DFT results

1. CrB in Cmcm: GGA-PBEsol volume 8 Å³/atom [measured: volume 8.50 Å³/atom (diffraction)]